Simulation summary

crystal, symmetry, system, measured, method, remark, result
Fe3PtNi, No. 99, "ε_[001] = +1.6%, uniaxial", -, PBEsol, -, unit-cell parameter a 2.639 Å; lattice constant c 17.31 Å; mass density 11.60 g/cm3; mean distance to the closest neighbouring atom 2.503 Å; minimum first-shell coordination distance d_min of Pt 2.639 Å; longest center-to-vertex distance in the Pt coordination polyhedron 2.671 Å
SnSi3C2Ge2, No. 35, -, -, AM05, -, electronic density of states near the Fermi level (within about 0.2 eV) 0.201 states/eV per atom
Ir4NiSi10, No. 87, -, -, MACE-MPA-0 (machine-learned potential), -, elastic stiffness coefficient c44 41.93 GPa
KTlAl2F8, Cmmm, "+2% biaxial strain in the (001) plane, other dimensions held", -, PBEsol, -, electron effective mass 0.77 m₀
wurtzite GaN, P63mc, -, "highest zone-centre phonon = 692 cm⁻¹ (300 K, inelastic x-ray scattering)", PBEsol, without LO-TO splitting, ω_max(Γ) 680 cm-1
In2SeS, P-6m2, -, -, LDA (VWN), -, computed smallest valence-to-conduction band gap at the same k-point 0.307 eV
palladium monoselenide, No. 84, (001) plane strained biaxially by -1.5%, "PdSe (B34, P42/m): band gap = 0.2 eV (polycrystal, thermal gap, n-type)", PBE, -, computed E_gap 0.00 eV
Sr2TiPbO6, No. 123, at p = 1.5 GPa, -, SevenNet-l3i5 (machine-learned potential), -, cell volume per atom 13.8 Å3/atom
Ti2Mo3Ni, No. 8, at p = 6 GPa, -, LDA, -, electronic density of states near the Fermi level (within about 0.2 eV) 1.111 states/eV per atom
Al2SeS, -, sheet, -, PBEsol, -, z_max − z_min of the atomic positions 4.820 Å; unit-cell parameter a 3.642 Å; average of the 4 shortest interatomic distances from the Al site 2.432 Å
ilmenite-type magnesium metastannate, -, "ε_[0001] = +0.75%, uniaxial", -, PBEsol, -, "E(ε) − E(0) 0.317 meV atom⁻¹; uniaxial stress (+ tensile, − compressive) 1.465 GPa"
PdCo3, No. 221, -, -, PBEsol, doubtful: it includes the strain energy of another functional's geometry, E_form 0.08 eV atom⁻¹
InB2N2P, No. 8, -, -, PET-OMat-S (machine-learned potential), -, cell volume per atom 15.6 Å3/atom
IrCo2Ni, No. 123, -, -, PBE, -, E_form 0.07 eV atom⁻¹
Ti3AlN4, No. 221, -, -, PBEsol, -, cell volume per atom 9.1 Å3/atom
Mn3NiN, P-4m2, -, -, PBE, -, mass density 7.047 g/cm3; mean distance to the closest neighbouring atom 2.053 Å; unit-cell parameter a 3.834 Å; lattice constant c 7.614 Å; average of the 12 shortest interatomic distances from the Ni site 2.706 Å
Pb5STe4, No. 139, -, -, revTPSS, doubtful: it includes the strain energy of another functional's geometry, E_form -0.38 eV atom⁻¹
Ga5AlAs6, No. 8, -, -, SevenNet-0 (machine-learned potential), -, bulk modulus 60 GPa
GeHf3O8, No. 10, -, -, HSE06@PBE, -, computed E_gap 4.08 eV
SnGe3, No. 156, -, -, r2SCAN+D3(BJ), -, electronic density of states near the Fermi level (within about 0.2 eV) 0.045 states/eV per atom
CaSnO2S, No. 123, -, -, SevenNet-0 (machine-learned potential), -, E_form -1.56 eV atom⁻¹
CdSnGe2O7, No. 5, -, -, r2SCAN, -, unit-cell parameter a 6.912 Å; unit-cell parameter b 8.670 Å; lattice constant c 4.866 Å; mass density 5.689 g/cm3; mean distance to the closest neighbouring atom 1.817 Å; cell angle beta (conventional cell) 102.1 deg
cubic indium mononitride, -, -, "band gap = 0.61 eV (zincblende, direct)", HSE06, -, computed E_gap 0.40 eV
MoWO6, P4mm, -2.4% uniaxial strain along [110], -, HSE06@PBE, "doubtful: the cells may differ in a second way, such as a distortion that only some of them made, so their differences needn't come from the stated change", computed E_gap 1.29 eV